DFT results

1. Nb2B (space group I4/mcm, no. 140): r²SCAN+rVV10 computed energy band gap 0.00 eV
2. BiMnVO5 (space group P-1, no. 2): DFT-HSE06 computed energy band gap 2.85 eV [expt.: band gap = 1.8 eV (powder, diffuse reflectance)]
3. Sr3Pd4In4 (space group I-43m, no. 217): DFT-r2SCAN computed energy band gap 0.00 eV
4. ordered In0.5Ga0.5N (space group Pmc21, no. 26): DD-RSH-CAM with spin-orbit coupling computed energy band gap 1.72 eV [expt.: In0.5Ga0.5N (alloy, wurtzite, P63mc): band gap = 1.75 eV (film, 295 K, optical absorption)]
5. CoSc7Cl12 (space group R-3, no. 148): DFT-HSE06 computed energy band gap 0.58 eV
6. monoclinic lithium metavanadate (space group C2/c, no. 15): DD-RSH-CAM computed energy band gap 6.52 eV [expt.: band gap = 3.1 eV (powder, 295 K, diffuse reflectance)]
7. VFe6Ge (space group R-3m, no. 166): DFT-r2SCAN computed energy band gap 0.00 eV
8. potassium orthonitrate (space group Pnma, no. 62): DFT-HSE06 computed energy band gap 5.41 eV
9. BaCdOTe (space group P63mc, no. 186): HSE06+D3 computed energy band gap 2.65 eV
10. Zn16Nb7SbN24 (space group Pm, no. 6): r²SCANh computed energy band gap 3.15 eV
11. monoclinic hafnia, start: r²SCAN: GW (G0W0 from r²SCAN) computed energy band gap 6.21 eV [expt.: band gap = 6.0 eV (monoclinic, approximate)]
12. Ti2GeO6 (space group P-31m, no. 162): G0W0 with spin-orbit coupling computed energy band gap 2.86 eV
13. Li2PbGeS4 (space group I-42m, no. 121): HSE06+D3 computed energy band gap 3.08 eV [expt.: band gap = 2.41 eV (tetragonal)]
14. Ba2La2O5 (space group Pnma, no. 62): DFT-HSE06 computed energy band gap 3.93 eV
15. Bi2O2(SO4) (space group C2/c, no. 15): DFT-HSE06 computed energy band gap 4.12 eV
16. Sr2La2O5 (space group Cmcm, no. 63): DD-r²SCANH with spin-orbit coupling computed energy band gap 5.56 eV
17. strontium orthostannate (space group P42/ncm, no. 138): G0W0 with spin-orbit coupling computed energy band gap 5.32 eV [expt.: Sr2SnO4 (Cmce): optical gap = 4.6 eV (roughly, at an unstated temperature, by optical absorption)]
18. SiTeS (space group C2/m, no. 12): DD-RSH-CAM with spin-orbit coupling computed energy band gap 2.82 eV
19. PZT 20/80 (space group Cmm2, no. 35): DFT-HSE06 computed energy band gap 3.21 eV
20. Sn15ReTe16 (space group R3m, no. 160): DFT-HSE06 computed energy band gap 0.00 eV
21. Na2PdP2O7 (space group C2/c, no. 15): r²SCAN+rVV10 computed energy band gap 1.99 eV
22. Be16Si16As16P15N (space group P1, no. 1): r²SCANh computed energy band gap 1.76 eV
23. AgC3O5N5 (space group P21/c, no. 14): DFT-HSE06 computed energy band gap 2.68 eV
24. Ca12Bi7InGe12O48 (space group R-3, no. 148): r²SCANh computed energy band gap 3.93 eV